DFT results

## scandium gallium aluminum oxide (ScGa2AlO6) (R3)
MACE-MPA-0+D3(BJ) (machine-learned potential) results
Hill shear modulus: 90.01 GPa
Young's modulus (Voigt–Reuss–Hill average): 235.1 GPa
elastic stiffness constant C11: 351.7 GPa
elastic stiffness constant C12: 163.9 GPa
elastic stiffness constant C13: 123.3 GPa
elastic stiffness constant C33: 306.5 GPa

## cadmium mercury zinc selenide (Cd2HgZn3Se6) (P3m1)
Stillinger-Weber (force field) results
Hill shear modulus: 27.33 GPa
Young's modulus (Voigt–Reuss–Hill average): 71.16 GPa
elastic stiffness constant C11: 108.1 GPa
elastic stiffness constant C12: 44.50 GPa
elastic stiffness constant C13: 35.92 GPa
elastic stiffness constant C33: 92.70 GPa

## stishovite (SiO2) (P42/mnm)
r²SCAN+D3(BJ)-ATM results
Hill shear modulus: 229.1 GPa
Young's modulus (Voigt–Reuss–Hill average): 553.4 GPa
elastic stiffness constant C11: 460.3 GPa
elastic stiffness constant C12: 211.2 GPa
elastic stiffness constant C13: 197.1 GPa
measured: shear modulus 228 GPa (Brillouin scattering), Young's modulus 536.2 GPa (stishovite), C11 455 GPa (single crystal, Brillouin scattering), C12 211 GPa (stishovite (rutile structure), 298 K), C13 204 GPa (stishovite, Brillouin scattering)

## magnesium silicon nitride (MgSiN2) (R3m)
MACE-MPA-0 (machine-learned potential) results
Hill shear modulus: 61.71 GPa
Young's modulus (Voigt–Reuss–Hill average): 161.6 GPa
elastic stiffness constant C11: 251.0 GPa
elastic stiffness constant C12: 83.63 GPa
elastic stiffness constant C13: 62.21 GPa
elastic stiffness constant C33: 361.5 GPa
measured: MgSiN2 (Pna21): shear modulus 113 GPa (powder), Young's modulus 281 GPa (powder)

## VTaNbC3 (P-3m1), P-3m1 order with 33% unlike pairs
PET-MAD-S 1.6 (machine-learned potential) results
Hill shear modulus: 156.3 GPa
Young's modulus (Voigt–Reuss–Hill average): 386.3 GPa
frequency of the highest optical mode at Γ in the computed cell: 667.3 cm^-1
total-energy difference E − E(ordered P3m1): 1.077 meV per atom
polycrystalline Poisson's ratio ν (Hill average): 0.235
speed of sound (longitudinal, polycrystalline): 6.884 km/s

## MoSeTe (P-3m1)
rVV10 results
Hill shear modulus: 27.87 GPa
Young's modulus (Voigt–Reuss–Hill average): 69.10 GPa
elastic stiffness constant C11: 134.6 GPa
elastic stiffness constant C12: 34.50 GPa
elastic stiffness constant C13: 14.01 GPa

## indium gallium phosphide (InGaP2) (P-4m2), at the lattice parameters of InGaAs2
r2SCAN results
Hill shear modulus: 38.99 GPa
Young's modulus (Voigt–Reuss–Hill average): 90.70 GPa
elastic stiffness constant C11: 101.2 GPa
elastic stiffness constant C12: 6.63 GPa
elastic stiffness constant C13: 25.60 GPa

## NiO (R-3m)
PBEsol results
Hill shear modulus: 77.14 GPa
Young's modulus (Voigt–Reuss–Hill average): 207.6 GPa
elastic stiffness constant C11: 323.9 GPa
elastic stiffness constant C12: 166.9 GPa
elastic stiffness constant C13: 186.5 GPa
elastic stiffness constant C33: 289.5 GPa
measured: shear modulus 89.5 GPa (trigonal, single crystal, 300 K, Hill average from single-crystal constants, ultrasonic pulse), Young's modulus 231.9 GPa (single crystal, 298 K, Voigt-Reuss-Hill average of measured pseudocubic elastic constants)

## intermetallic TiW2AlCo8 (P3m1)
EAM (force field) results
Hill shear modulus: 60.21 GPa
Young's modulus (Voigt–Reuss–Hill average): 162.4 GPa
elastic stiffness constant C11: 274.4 GPa
elastic stiffness constant C12: 134.0 GPa
elastic stiffness constant C13: 128.6 GPa
elastic stiffness constant C33: 279.5 GPa

## rock salt tin monosulfide
RPBE results
Hill shear modulus: 29.51 GPa
Young's modulus (Voigt–Reuss–Hill average): 73.82 GPa
elastic stiffness constant C11: 116.2 GPa
elastic stiffness constant C12: 15.95 GPa
elastic stiffness constant C44: 20.38 GPa
polycrystalline Poisson's ratio ν (Hill average): 0.251
measured: SnS (Pnma): shear modulus 23.11 GPa (polycrystal, 97% dense, ultrasonic speeds), Young's modulus 39.6 GPa (ultrasonic pulse echo), Poisson's ratio 0.37 (ultrasonic pulse echo)

## lutetium zinc sulfide (Lu2ZnS4) (Fd-3m)
MACE-MPA-0 (machine-learned potential) results
Hill shear modulus: 29.92 GPa
Young's modulus (Voigt–Reuss–Hill average): 78.44 GPa
elastic stiffness constant C11: 100.2 GPa
elastic stiffness constant C12: 53.44 GPa
elastic stiffness constant C44: 35.28 GPa
polycrystalline Poisson's ratio ν (Hill average): 0.311

## aluminum indium nitride (AlIn3N4) (Pm-3m), at the lattice parameters of ScIn3N4
PBE results
Hill shear modulus: 88.78 GPa
Young's modulus (Voigt–Reuss–Hill average): 218.8 GPa
elastic stiffness constant C11: 202.8 GPa
elastic stiffness constant C12: 103.0 GPa
elastic stiffness constant C44: 130.4 GPa
polycrystalline Poisson's ratio ν (Hill average): 0.232

## ScSbSe3 (R3m)
PBE+D3(BJ) results
Hill shear modulus: 25.31 GPa
Young's modulus (Voigt–Reuss–Hill average): 62.84 GPa
elastic stiffness constant C11: 90.86 GPa
elastic stiffness constant C12: 26.52 GPa
elastic stiffness constant C13: 20.13 GPa

## In2GaAlS6 (R3)
MACE-MPA-0 (machine-learned potential) results
Hill shear modulus: 24.78 GPa
Young's modulus (Voigt–Reuss–Hill average): 67.35 GPa
elastic stiffness constant C11: 124.7 GPa
elastic stiffness constant C12: 73.22 GPa
elastic stiffness constant C13: 49.11 GPa
elastic stiffness constant C33: 126.2 GPa

## scandium indium oxide (ScIn3O6) (R3)
SevenNet-0+D3(BJ) (machine-learned potential) results
Hill shear modulus: 57.04 GPa
Young's modulus (Voigt–Reuss–Hill average): 153.0 GPa
elastic stiffness constant C11: 261.0 GPa
elastic stiffness constant C12: 146.1 GPa
elastic stiffness constant C13: 114.8 GPa
elastic stiffness constant C33: 197.2 GPa

## ScSi3 (Pm-3m)
optB86b-vdW results
Hill shear modulus: 43.22 GPa
Young's modulus (Voigt–Reuss–Hill average): 112.6 GPa
elastic stiffness constant C11: 132.2 GPa
elastic stiffness constant C12: 76.32 GPa
elastic stiffness constant C44: 57.87 GPa
polycrystalline Poisson's ratio ν (Hill average): 0.302

## ReFe2Si (Fm-3m)
SevenNet-0 (machine-learned potential) results
Hill shear modulus: 35.27 GPa
Young's modulus (Voigt–Reuss–Hill average): 101.8 GPa
elastic stiffness constant C11: 323.2 GPa
elastic stiffness constant C12: 290.0 GPa
elastic stiffness constant C44: 58.11 GPa
polycrystalline Poisson's ratio ν (Hill average): 0.444

## BaCaAg2Si2 (Pmm2)
PET-MAD-S 1.6 (machine-learned potential) results
Hill shear modulus: 20.55 GPa
Young's modulus (Voigt–Reuss–Hill average): 54.34 GPa

## potassium sulfide (K2S) (Fm-3m)
PET-OMat-S (machine-learned potential) results
Hill shear modulus: 8.63 GPa
Young's modulus (Voigt–Reuss–Hill average): 22.57 GPa
elastic stiffness constant C11: 33.88 GPa
elastic stiffness constant C12: 12.46 GPa
elastic stiffness constant C44: 7.46 GPa

## gallium phosphide (GaP), at the lattice parameters of GaAs
PET-MAD-S 1.6 (machine-learned potential) results
Hill shear modulus: 44.19 GPa
Young's modulus (Voigt–Reuss–Hill average): 101.3 GPa
elastic stiffness constant C11: 92.43 GPa
elastic stiffness constant C12: 25.46 GPa
elastic stiffness constant C44: 53.20 GPa
polycrystalline Poisson's ratio ν (Hill average): 0.147
measured: unstrained GaP (F-43m): shear modulus 56.5 GPa, Young's modulus 140 GPa, C11 141.2 GPa (single crystal, 300 K); unstrained GaP (cubic, F-43m): C44 70.3 GPa; unstrained GaP (zinc blende, F-43m): C12 62.03 GPa (300 K); unstrained GaP (zincblende, F-43m): Poisson's ratio 0.307

## lead hafnate (PbHfO3) (Pm-3m), at the lattice parameters of PbTiO3
PBE results
Hill shear modulus: 120.5 GPa
Young's modulus (Voigt–Reuss–Hill average): 319.6 GPa
elastic stiffness constant C11: 604.8 GPa
elastic stiffness constant C12: 155.1 GPa
elastic stiffness constant C44: 77.30 GPa

## NbCo6Ge4Si2 (P-6m2)
PET-OMat-S (machine-learned potential) results
Hill shear modulus: 105.8 GPa
Young's modulus (Voigt–Reuss–Hill average): 265.6 GPa
elastic stiffness constant C11: 299.9 GPa
elastic stiffness constant C12: 95.94 GPa
elastic stiffness constant C13: 105.9 GPa
elastic stiffness constant C33: 435.8 GPa

## PtNi3Ge2Si2 (Pm)
PET-OMat-S (machine-learned potential) results
Hill shear modulus: 55.21 GPa
Young's modulus (Voigt–Reuss–Hill average): 147.0 GPa

## diamond-cubic Ge (Fd-3m)
GFN1-xTB (tight binding) results
Hill shear modulus: 33.76 GPa
Young's modulus (Voigt–Reuss–Hill average): 87.15 GPa
elastic stiffness constant C11: 104.9 GPa
elastic stiffness constant C12: 51.70 GPa
elastic stiffness constant C44: 39.58 GPa
polycrystalline Poisson's ratio ν (Hill average): 0.291
measured: shear modulus 54.6 GPa, Young's modulus 129 GPa, C11 128.5 GPa (single crystal, 298 K, adiabatic), C12 48 GPa (diamond), C44 67.1 GPa (single crystal, 298 K), Poisson's ratio 0.26 (296 K)

## ZrPtS2Se2 (Pm)
PBE+D3(BJ) results
Hill shear modulus: 25.24 GPa
Young's modulus (Voigt–Reuss–Hill average): 63.28 GPa
polycrystalline Poisson's ratio ν (Hill average): 0.254

## AlB4N5 (R3m)
PET-MAD-S 1.6 (machine-learned potential) results
Hill shear modulus: 241.2 GPa
Young's modulus (Voigt–Reuss–Hill average): 574.9 GPa
elastic stiffness constant C11: 673.8 GPa
elastic stiffness constant C12: 130.8 GPa
elastic stiffness constant C13: 80.59 GPa
elastic stiffness constant C33: 876.3 GPa

## Al3Ga2PAs4 (R3m)
GFN1-xTB (tight binding) results
Hill shear modulus: 31.02 GPa
Young's modulus (Voigt–Reuss–Hill average): 79.95 GPa
elastic stiffness constant C11: 111.5 GPa
elastic stiffness constant C12: 42.54 GPa
elastic stiffness constant C13: 35.75 GPa
elastic stiffness constant C33: 117.2 GPa

## ZrGe2SiO8 (Cmm2)
LDA results
Hill shear modulus: 131.5 GPa
Young's modulus (Voigt–Reuss–Hill average): 336.1 GPa

## rock-salt InN (Fm-3m)
PBE results
Hill shear modulus: 94.01 GPa
Young's modulus (Voigt–Reuss–Hill average): 234.9 GPa
elastic stiffness constant C11: 248.4 GPa
elastic stiffness constant C12: 109.8 GPa
elastic stiffness constant C44: 115.3 GPa
polycrystalline Poisson's ratio ν (Hill average): 0.249

## SnSi4C5 (R3m)
MACE-MPA-0+D3(BJ) (machine-learned potential) results
Hill shear modulus: 127.7 GPa
Young's modulus (Voigt–Reuss–Hill average): 316.2 GPa
elastic stiffness constant C11: 389.2 GPa
elastic stiffness constant C12: 120.2 GPa
elastic stiffness constant C13: 83.66 GPa
elastic stiffness constant C33: 455.2 GPa

## niobium titanium silicide (NbTiSi4) (Amm2)
PET-OMat-S (machine-learned potential) results
Hill shear modulus: 88.86 GPa
Young's modulus (Voigt–Reuss–Hill average): 221.1 GPa

## HfSiS (P4/nmm)
r2SCAN results
Hill shear modulus: 98.36 GPa
Young's modulus (Voigt–Reuss–Hill average): 239.3 GPa
elastic stiffness constant C11: 271.2 GPa
elastic stiffness constant C12: 81.03 GPa
elastic stiffness constant C13: 81.66 GPa
elastic stiffness constant C33: 236.5 GPa